We ran PET-OMat-S (machine-learned potential) on MgGa2S4 in Cccm (remark: without LO-TO splitting) and found that its maximum zone-center phonon frequency (no LO-TO splitting) is 401 1/cm.

When GePt$_{4}$Si in C2/m, #12 is calculated with PET-OMat-S (machine-learned potential) (remark: without LO-TO splitting), the maximum zone-center phonon frequency (no LO-TO splitting) is 355 1/cm.

When a free-standing 2D crystal of AsClTa (uniaxial Δa/a$_{0}$ = +1.6%, with a the shortest lattice vector) is calculated with PBE (remark: doubtful: the cells may differ in a second way, such as a distortion that only some of them made, so their differences needn't come from the stated change; without LO-TO splitting), the maximum zone-center phonon frequency (no LO-TO splitting) is 305 1/cm.

When Cs3BrI2 in C2/m is calculated with PET-OMAD-S (machine-learned potential) (remark: without LO-TO splitting), the maximum zone-center phonon frequency (no LO-TO splitting) is 75 1/cm.

When CoPd$_{2}$Rh in C2/m, #12 is calculated with SevenNet-l3i5 (machine-learned potential) (remark: without LO-TO splitting), the maximum zone-center phonon frequency (no LO-TO splitting) is 236 1/cm.

When B$_{2}$CoFe$_{2}$Pd in Pma2, #28 is calculated with PET-OMat-S (machine-learned potential) (remark: without LO-TO splitting), the maximum zone-center phonon frequency (no LO-TO splitting) is 489 1/cm.

We ran LDA on CdHgSeTe in R3m, #160 (under 3 GPa) (remark: without LO-TO splitting) and found that its maximum zone-center phonon frequency (no LO-TO splitting) is 185 1/cm.

When wurtzite BN (ε$_{biax}$ = -0.75% in the (0001) plane) is calculated with PET-OMat-S (machine-learned potential) (remark: without LO-TO splitting), the maximum zone-center phonon frequency (no LO-TO splitting) is 1126 1/cm. When unstrained BN (hexagonal, AA' stacking, P63/mmc) is measured, the highest zone-centre phonon is 1366 cm⁻¹ (Raman spectroscopy).